{"compound": "InAl2N3", "space_group": "P3m1", "system": "Cd_Al (site 3 of 4), 1 in 12", "method": "DFT-PBE", "lattice constant a [Å]": 3.294, "lattice constant c [Å]": 16.04, "mean distance from the doped site to its 4 nearest neighbours [Å]": 2.264, "change in volume per atom [%]": 1.759}
{"compound": "In2AlN2As", "space_group": "Pm", "method": "DFT-PBEsol", "lattice constant a [Å]": 6.349, "lattice constant b [Å]": 3.548, "lattice constant c [Å]": 9.029}
{"compound": "PdAu", "system": "(11-20)-cut slab, about 8 Å thick ({110} on the underlying cubic axes)", "method": "DFT-PBEsol", "lattice constant a [Å]": 4.851, "lattice constant b [Å]": 4.885, "mean distance to the nearest neighbour [Å]": 2.743, "height between the outermost atoms [Å]": 6.986}
{"compound": "Na2PtO3", "space_group": "Fddd", "system": "Al_Pt, 1 in 4", "method": "DFT-PBE", "lattice constant a [Å]": 6.452, "lattice constant b [Å]": 9.006, "lattice constant c [Å]": 18.73, "mean distance from the doped site to its 6 nearest neighbours [Å]": 1.982, "change in volume per atom [%]": -2.450}
{"compound": "InGa5As6", "space_group": "P3m1", "method": "DFT-r2SCAN", "lattice constant a [Å]": 8.088, "lattice constant c [Å]": 20.06}
{"compound": "Mn3Ge", "space_group": "P63/mmc", "system": "Al_Ge, 1 in 6", "method": "DFT-PBE", "lattice constant a [Å]": 5.166, "lattice constant c [Å]": 4.174, "mean distance from the doped site to its 12 nearest neighbours [Å]": 2.593, "change in volume per atom [%]": 0.247}
{"compound": "c-Si", "system": "P_Si, 3.12% P", "method": "DFT-PBEsol", "lattice constant a [Å]": 5.419, "mean distance from the doped site to its 4 nearest neighbours [Å]": 2.331, "change in volume per atom [%]": -0.876}
{"compound": "wurtzite MgO", "space_group": "P63mc", "system": "In_Mg, 1 in 18", "method": "DFT-PBEsol", "lattice constant a [Å]": 3.311, "lattice constant c [Å]": 5.124, "mean distance from the doped site to its 4 nearest neighbours [Å]": 2.139, "change in volume per atom [%]": 2.802}
{"compound": "rhombohedral perovskite BiAlO3", "system": "Sn_Bi, 1 in 8", "method": "DFT-PBEsol", "lattice constant a [Å]": 5.354, "lattice constant c [Å]": 13.23, "mean distance from the doped site to its 6 nearest neighbours [Å]": 2.311, "change in volume per atom [%]": -0.414}
{"compound": "ordered Mg0.5Zn0.5Ag3", "space_group": "P4/mmm", "system": "Al_Mg, 1 in 4", "method": "DFT-r2SCAN", "lattice constant a [Å]": 4.086, "lattice constant c [Å]": 8.074, "mean distance from the doped site to its 12 nearest neighbours [Å]": 2.872, "change in volume per atom [%]": -0.658}
{"compound": "Ba2ZnN2", "space_group": "I4/mmm", "experiment": "a = 4.152, c = 13.055 Å (diffraction)", "method": "DFT-PBE", "lattice constant a [Å]": 4.200, "lattice constant c [Å]": 12.96, "density [g/cm³]": 5.349, "mean distance to the nearest neighbour [Å]": 2.150, "mean distance from Ba to its 5 nearest neighbours [Å]": 2.904}
{"compound": "Sb2STe2", "space_group": "R3m", "system": "As_Te (3-fold site), 7.14% As", "method": "PBE+D3(BJ)", "lattice constant a [Å]": 4.111, "lattice constant c [Å]": 28.79, "mean distance from the doped site to its 3 nearest neighbours [Å]": 2.743, "change in volume per atom [%]": -1.247}
{"compound": "ZnSnN2", "space_group": "R3m", "system": "Al_Sn, 1 in 7", "method": "DFT-PBE", "lattice constant a [Å]": 3.378, "lattice constant c [Å]": 16.56, "mean distance from the doped site to its 4 nearest neighbours [Å]": 1.932, "change in volume per atom [%]": -3.160}
{"compound": "ZrSn2S6", "system": "isolated sheet", "method": "DFT-PBE", "lattice constant a [Å]": 3.684, "lattice constant b [Å]": 9.829, "mean distance to the nearest neighbour [Å]": 2.577, "height between the outermost atoms [Å]": 2.974, "mean distance from Zr to its 6 nearest neighbours [Å]": 2.589}
{"compound": "WS2", "system": "Br_S in a sheet, 1 in 24", "method": "DFT-PBEsol", "lattice constant a [Å]": 3.148, "height between the outermost atoms [Å]": 3.466, "mean distance from the doped site to its 3 nearest neighbours [Å]": 2.647, "change in area per atom [%]": 0.155}
{"compound": "Mg5Zn2O7", "space_group": "C2/m", "method": "DFT-r2SCAN", "lattice constant a [Å]": 9.459, "lattice constant b [Å]": 4.220, "lattice constant c [Å]": 6.670}
{"compound": "half-Heusler LuNiBi", "experiment": "a = 6.34 Å (half-Heusler (MgAgAs type), single crystal, X-ray diffraction)", "method": "DFT-PBEsol", "lattice constant a [Å]": 6.311}
{"compound": "ordered Ta0.5Nb0.5VO5", "space_group": "Pm", "system": "N_O (site 10 of 10), 5% N", "method": "DFT-r2SCAN", "lattice constant a [Å]": 3.947, "lattice constant b [Å]": 3.737, "lattice constant c [Å]": 12.38, "mean distance from the doped site to its nearest neighbour [Å]": 1.668, "change in volume per atom [%]": 0.207}
{"compound": "TaWN2", "space_group": "Imm2", "method": "DFT-PBE", "lattice constant a [Å]": 2.922, "lattice constant b [Å]": 5.772, "lattice constant c [Å]": 5.037, "density [g/cm³]": 15.36, "mean distance to the nearest neighbour [Å]": 2.205, "shortest distance between two atoms [Å]": 2.203}
{"compound": "Si3GeSn2", "space_group": "I-4m2", "method": "DFT-PBEsol", "lattice constant a [Å]": 4.134, "lattice constant c [Å]": 17.56, "density [g/cm³]": 4.362, "mean distance to the nearest neighbour [Å]": 2.514, "shortest distance between two atoms other than H [Å]": 2.458}
{"compound": "NaFeO2", "space_group": "C2/m", "method": "DFT-PBEsol", "lattice constant a [Å]": 5.308, "lattice constant b [Å]": 2.978, "lattice constant c [Å]": 5.608}
{"compound": "Mg2SnZn3S3Se3", "space_group": "P31m", "method": "DFT-PBE", "lattice constant a [Å]": 6.965, "lattice constant c [Å]": 7.063}
{"compound": "sphalerite (ZnS)", "experiment": "a = 5.41 Å (cubic (c-ZnS))", "method": "DFT (LDA)", "lattice constant a [Å]": 5.306}
{"compound": "α-quartz SiO2", "space_group": "P3121", "experiment": "a = 4.914, c = 5.405 Å (α-quartz), density = 2.7 g/cm³ (quartz, 298 K)", "method": "DFT-PBE", "lattice constant a [Å]": 5.025, "lattice constant c [Å]": 5.519, "density [g/cm³]": 2.480, "mean distance to the nearest neighbour [Å]": 1.636, "shortest distance between two atoms [Å]": 1.636}